Q: What does optB86b-vdW give for tetragonal AuCsI3 perovskite in I4/mmm?
A: The volume is 40 Å³/atom.
Experimentally, it has a volume of 41.49 Å³/atom (297 K, diffraction).

Q: What does revTPSS give for beta-SiC?
A: The theoretical least direct gap is 4.38 eV.
Measurements on it find a smallest direct gap of 6.0 eV (cubic, 300 K).

Q: What does AM05 give for Fe2LuO4 in R-3m?
A: The volume is 12 Å³/atom.
Experimentally, it has a volume of 12.34 Å³/atom (diffraction).

Q: What does PBE0 give for 1:2 ordered perovskite Ta2MgBa3O9?
A: The formation energy is -3.1 eV/atom.

Task: estimate the LAK result for delta-SnAu.
Answer: formation energy 0.0 eV/atom
In the lab, it shows a formation enthalpy of -30.5 kJ/mol (hexagonal, 298 K).

Task: estimate the vdW-DF3-opt2 result for beta-GeS2.
Answer: lattice constant a 6.728 Å, lattice constant b 16.177 Å, lattice constant c 11.219 Å and cell angle β 90.94 degrees
When it is measured, a = 6.695, b = 16.037, c = 11.423 Å (monoclinic layered, single crystal, 300 K, single-crystal X-ray diffraction, on the paper's own axes).

Task: estimate the r²SCAN result for CuBa2TeO6 in C2/m (remark: the highest of several in any direction; with HSE06's ε∞).
Answer: LO phonon at Γ 720 cm⁻¹

Task: estimate the revPBE+D3 result for SnMn3 in P63/mmc.
Answer: isotropic shear modulus 64.3 GPa, isotropic Young's modulus 165 GPa, isotropic Poisson's ratio 0.283, elastic constant C11 247 GPa, elastic constant C12 91.0 GPa and elastic constant C13 51.8 GPa
Experiment gives it a C13 of 18.1 GPa (hexagonal kagome, antiferromagnetic, single crystal, 300 K, resonant ultrasound spectroscopy).

Q: What does r2SCAN+rVV10 give for WTe2 in Pmn21?
A: The formation energy is -0.1 eV/atom.
In experiments on it, the formation enthalpy is -38 kJ/mol (single crystal, 298.15 K, fluorine combustion calorimetry).

Q: What does B3LYP give for spinel In2HgS4?
A: The formation energy is -0.5 eV/atom.

Task: estimate the BLYP result for RhHf in Pm-3m.
Answer: lattice constant a 3.315 Å
Measurements on RhHf (Pm-3m) find a = 3.227 Å (experimental value quoted from Pearson's Handbook).

Task: estimate the G0W0 from r2SCAN result for Rb3Sb2Br9 in P-3m1 (using the r2SCAN-rVV10 relaxed structure).
Answer: theoretical band gap 3.1 eV
Experiment gives it an optical gap of 2.48 eV (at an unstated temperature).

Q: What does LAK give for diamond cubic Si in Fd-3m?
A: The volume is 20 Å³/atom.
As measured, it has a volume of 20.02 Å³/atom (298 K, diffraction).

Task: estimate the PBE0 result for marcasite-type OsAs2.
Answer: theoretical band gap 1.9 eV
As measured, it has an optical gap of 0.9 eV (298 K, diffuse reflectance).

Task: estimate the r2SCAN+rVV10 result for tetragonal RbH2PO4.
Answer: cohesive energy 4.54 eV per atom

Q: What does PBE0 give for uvarovite (Cr2Ca3Si3O12)?
A: The theoretical band gap is 6.2 eV.